| formula | symmetry | system | theory | volume [Å³ per atom] | expt. |
|---|---|---|---|---|---|
| CuSn2Bi3 | P3m1 | - | r²SCAN+rVV10 | 28 | - |
| Sn4Ta3Hf2 | No. 69 | no spin | r²SCAN | 21 | - |
| NiTi5N | No. 123 | - | r²SCAN | 15 | - |
| paratellurite (TeO2) | - | - | r²SCAN+rVV10 | 15 | volume 14.66 Å³/atom (diffraction) |